First-principles data

Ti3RuNi2As3 [Amm2] by DFT (PBE) -> largest spin moment on one atom 0.000 μB
GdCo4B4 [P42/nmc] by PBE+U -> largest spin moment on one atom 6.870 μB
SrCu₂B₂O₆ [I4/mcm] by hybrid DFT (HSE06) (remark: not the ground state; doubtful) -> largest spin moment on one atom 0.703 μB
CaCr₄S₈ [R3̄m], spins ferromagnetic by HSEsol -> largest spin moment on one atom 2.998 μB
β-MnO₂ [P4₂/mnm], +2.4% biaxial strain in the (001) plane, other dimensions held by DFT (PBEsol) (remark: doubtful: differences from other cells or methods may come from unequal k-meshes, smearings or other settings) -> largest spin moment on one atom 2.190 μB [experiment: unstrained MnO2 (P42/mnm): ordered moment 2.34 μB (for Mn)]
Ge₂MoCrTe₆, atomically thin sheet by hybrid DFT (HSE06) -> largest spin moment on one atom 3.495 μB
BiVBr₆, atomically thin sheet by DFT (r2SCAN) (remark: doubtful: the run may have ended in a false, metastable or unconverged electronic or spin state) -> largest spin moment on one atom 1.938 μB
TlCoRhF₆ [P4₂nm] by PBE+U -> largest spin moment on one atom 2.790 μB
MgNiO₂ [C2/m] by DFT (PBEsol) (remark: not the ground state) -> largest spin moment on one atom 1.534 μB
ScMn₃B₄O₁₂ [R32] by DFT (r2SCAN) -> largest spin moment on one atom 3.900 μB
LiVF3 [R-3], +0.5% biaxial strain in the (0001) plane by DFT (PBEsol) -> largest spin moment on one atom 2.313 μB, energy relative to the unstrained cell -0.066 meV/atom, mean in-plane stress, positive in tension 0.404 GPa
CaCo3Ge4O12 [C2] by DFT (r2SCAN) -> largest spin moment on one atom 2.720 μB
MnAl₂Pb₃ [R3̄c] by DFT (PBE) -> largest spin moment on one atom 4.030 μB
VSe [Cmcm] by WC -> largest spin moment on one atom 2.252 μB
Na₃Cr₃VO₈ [C2/m] by PBE+U -> largest spin moment on one atom 2.930 μB
KSr₃V₄O₁₂ [P2] by PBE+U -> largest spin moment on one atom 1.010 μB